When Sr3Fe3SbSi2O14 (P321) is calculated with r2SCAN+U+rVV10, the crystallographic density Dx is 4.51 g/cm³ and the energy relative to competing phases is 5 meV/atom.
We ran r2SCAN+rVV10 on orthorhombic KCu₂TaSe₄ (Ama2) and found that its calculated Eg^dir is 1.86 eV.
We ran DFT-r2SCAN on pyrochlore Sm₂Ti₂O₇ and found that its crystallographic density Dx is 6.30 g/cm³ and its energy relative to competing phases is 27 meV/atom.
We ran DFT-r2SCAN on Ag2HgSiS4 (I-42m) (carriers: holes, per-atom: 0.05) and found that its superconducting critical temperature Tc at a hole concentration of 0.05 per atom in r2SCAN is 1.5 K, its Tc (anisotropic, r2SCAN, 0.05 holes/atom) is 1.6 K, its r2SCAN λep at a hole doping of 0.05 h⁺/atom is 0.63 and its logarithmic average frequency of the Eliashberg function α²F(ω) from r2SCAN with 0.05 doped holes per atom is 6.3 meV.
We ran Boltzmann equation in the hybrid HSE06 on monoclinic Y₂GeP (C2/m) (temperature: 300) and found that its phonon ⟨Γ/ω⟩ at room temperature (HSE06, BTE) is 0.76 % and its wave-like tunneling fraction of κL at room temperature from the Boltzmann transport equation with HSE06 is 1.60 %.
We ran DFT-r2SCAN on tetragonal Er₂Cu₂In (P4/mbm) and found that its formation energy is -0.5 eV atom⁻¹.
When orthorhombic MgZnS₂ (Pna2₁) (temperature: 300) is calculated with Boltzmann equation in PBEsol, the average lattice thermal conductivity at room temperature from the Boltzmann transport equation (PBEsol) is 11.44 W/m·K, the phonon thermal conductivity κph in the direction where it is lowest, from the Boltzmann equation with the PBEsol functional at room temperature is 10.99 W/m·K, the max/min anisotropy ratio of κ_lat at room temperature from Boltzmann transport calculations using the PBEsol functional is 1.10, the PBEsol-BTE average phonon linewidth normalized by frequency at room temperature is 1.32 % and the interband tunnelling share of κ_lat at room temperature (Boltzmann equation, PBEsol functional) is 1.73 %.
When Re2SeS3 (P-1) is calculated with strained cells' stresses (r2SCAN+rVV10), the longitudinal elastic modulus (AMSET input) is 106 GPa.
We ran Boltzmann equation in r2SCAN+rVV10 on rhombohedral SbSiTe₃ (R3̄) and found that its fractional contribution of intermode tunnelling to κph at room temperature from the phonon Boltzmann equation in r2SCAN is 5.28 %, its κph anisotropy ratio (max/min, 300 K, r2SCAN-BTE) is 3.62, its smallest eigenvalue of the κL tensor at room temperature (r2SCAN-BTE) is 0.73 W/m·K, its mean relative phonon linewidth at room temperature (BTE, r2SCAN) is 1.62 %, its isotropic average of the lattice thermal conductivity tensor at room temperature (Boltzmann transport, r2SCAN meta-GGA) is 1.99 W/m·K and its r²SCAN+rVV10 κl,avg at room temperature and grain size d = 20 nm is 0.873 W/m·K. Measurements on it find a thermal conductivity of 1 W/(m K) (polycrystal, 310 K, less the electrons' part).
We ran DFT-r2SCAN on A15 V₃As(221) surface (Pm3̄n) and found that its surface energy γ is 2.4 J m-2.
When tetragonal MgCdSi₂As₄ (I4̄) is calculated with DFT-HSE06, the calculated bandgap is 1.9 eV.
We ran r2SCAN+U on CuNbO3F (P-1) and found that its crystallographic density Dx is 4.95 g/cm³ and its energy relative to competing phases is 13 meV/atom.
When chalcopyrite ZnSnP₂ is calculated with DFT-r2SCAN, the ε_elec from r2SCAN is 10.52. Experiment gives ZnSnP2 (I-42d) an electronic permittivity of 8.08 (chalcopyrite, 300 K).
When tetragonal Cu₂GaAlSe₄ (I4̄) is calculated with DFT-r2SCAN, the calculated Kane energy at the minimum direct band gap is 1.95 eV.
We ran DFT-r2SCAN on Sc3AlB4 (Pmmm) and found that its shear modulus G is 141 GPa and its E-modulus is 320 GPa.
We ran r2SCAN+rVV10 on trigonal SbTe₂(011̄1) surface (P3̄m1) and found that its surface energy γ is 0.3 J m-2.